First-principles data

At the PET-MAD-S 1.6 (machine-learned potential) level, SnGe7Si2 (R3m) shows a mean atomic volume of 23.5 Å³/atom.
According to GGA-PBE, As4Cd2InV (I-4) has a lattice parameter a of 6.091 Å, a unit cell dimension c of 11.75 Å, a density ρ of 5.258 g/cm^3 and a mean nearest-neighbor separation of 2.492 Å.
At the SevenNet-0 (machine-learned potential) level, CuS2Sb (R-3m) shows a formation energy from the elements of -0.09 eV atom⁻¹. In the lab, CuS2Sb (Pnma) shows a formation enthalpy of -127 kJ/mol (at 298 K, by electromotive force measurements).
At the LDA level, NbWSi4 (C2/m) shows a mean atomic volume of 13.7 Å³/atom.
At the PBE0@PBE level, O2Si (P6222) (-1% (0001) biaxial strain) shows a computed energy band gap of 8.22 eV. In the lab, unstrained O2Si (amorphous, fused silica) shows a band gap of 8.9 eV.
At the HSE06@PBE level, hexagonal La2O3 (P-3m1) (+1% uniaxial strain along [11-20]) shows a computed minimum direct band gap of 5.824 eV. Experiment gives La2O3 (C-form, Ia-3) an optical gap of 5.6 eV (film, onset of strong absorption, UV absorption edge).
According to r²SCAN+D4, AlB3N4 (P-6m2) (at 1 GPa) has a mean atomic volume of 10.4 Å³/atom.
According to PET-OMat-S (machine-learned potential), AsRuSb (Pmn21) has a mean atomic volume of 19.4 Å³/atom.
At the SevenNet-l3i5 (machine-learned potential) level, chalcopyrite LiInTe2 (I-42d) (+4.5% biaxial strain in the (001) plane) shows a strain energy per atom of 11.10 meV per atom and a mean biaxial stress (tension positive) of 1.117 GPa.
According to SevenNet-l3i5 (machine-learned potential), a two-dimensional structure of ReSeTe has a min. optical phonon freq. at Γ (imag. as negative) of 75.13 cm-1.
At the PBE+D3(BJ) level, As2Se3 (C2/m) (+2% (100) biaxial strain) shows a mean atomic volume of 23.6 Å³/atom. Experiment gives unstrained As2Se3 (C2/m) a volume of 23.13 Å³/atom (diffraction).
According to rev-vdW-DF2, Ge2SSe (P4/mmm) has a mean atomic volume of 21.2 Å³/atom.
At the MACE-MPA-0 (machine-learned potential) level, Cd6S5Te (P3m1) (-1.5% (0001) biaxial strain) shows a mean atomic volume of 27.4 Å³/atom.
According to rev-vdW-DF2, Bi2GeS7Sb2 (P3m1) has a mean atomic volume of 24.3 Å³/atom.
According to PW91, NbO4V (P-421m) (remark: doubtful: it includes the strain energy of another functional's geometry) has a formation energy from the elements of -2.61 eV atom⁻¹.
According to HSE06@PBE, tetragonal C2Sr (-3% uniaxial strain parallel to [110]) has a computed minimum direct band gap of 3.596 eV.